Computed values

* orthorhombic CO₂ (Pnma, No. 62): HSE06+D3 cell parameter a 9.186 Å, unit-cell parameter c 3.780 Å, volumetric mass density 1.591 g/cm³, mean NN distance 1.162 Å, minimum first-shell distance around C 1.162 Å, first-shell C bond distance (max.) 1.163 Å; vs measured: CO2 (solid, Pa-3): density 1.56 g/cm³ (solid)
* Zn2GeSiAs4 (I-42m): DFT (r2SCAN) cell parameter a 5.566 Å, unit-cell parameter c 11.36 Å, volumetric mass density 5.014 g/cm³, mean NN distance 2.408 Å
* tetragonal Pd₁₀InHgSe₂ (palladium indium mercury selenide) (I4/mmm, No. 139), +2% biaxial strain parallel to (001): DFT (r2SCAN) cell parameter a 5.845 Å, unit-cell parameter c 13.79 Å, volumetric mass density 10.84 g/cm³, mean NN distance 2.635 Å, minimum first-shell distance around Pd 2.553 Å, first-shell Pd bond distance (max.) 2.999 Å
* orthorhombic BaCr₂O₅ (barium chromium oxide) (Pmmn, No. 59), [001] axis strained uniaxially by +4.5%: hybrid DFT (HSE06) cell parameter a 3.928 Å, cell parameter along the b axis 10.08 Å, unit-cell parameter c 5.878 Å, volumetric mass density 4.585 g/cm³, mean NN distance 1.854 Å, minimum first-shell distance around O 1.667 Å
* TiAl8 (I4/mmm): DFT (r2SCAN) cell parameter a 8.592 Å, unit-cell parameter c 3.893 Å, volumetric mass density 3.048 g/cm³, mean NN distance 2.791 Å
* trigonal MgHg₃Se₃Te (P3m1, No. 156): DFT (r2SCAN) cell parameter a 4.411 Å, unit-cell parameter c 14.37 Å, volumetric mass density 6.795 g/cm³, mean NN distance 2.666 Å, minimum first-shell distance around Te 2.787 Å, first-shell Te bond distance (max.) 2.840 Å
* monoclinic C₂H₈FN₄O₄P (Cc, No. 9), at 1.5 GPa: r²SCAN+D3(BJ) cell parameter a 6.585 Å, cell parameter along the b axis 6.697 Å, unit-cell parameter c 15.59 Å, volumetric mass density 1.984 g/cm³, mean NN distance 1.150 Å, minimum first-shell distance around H 1.008 Å; vs measured: C2H8FN4O4P (Cc): a = 6.657, b = 6.995, c = 16.288 Å (single crystal, 119.8 K, single-crystal X-ray diffraction, on the paper's own axes)
* trigonal ZrPt₄S₇Se₃ (P3m1, No. 156): r²SCAN+rVV10 cell parameter a 3.620 Å, unit-cell parameter c 26.56 Å, volumetric mass density 7.346 g/cm³, mean NN distance 2.455 Å, minimum first-shell distance around S 2.403 Å, first-shell S bond distance (max.) 2.548 Å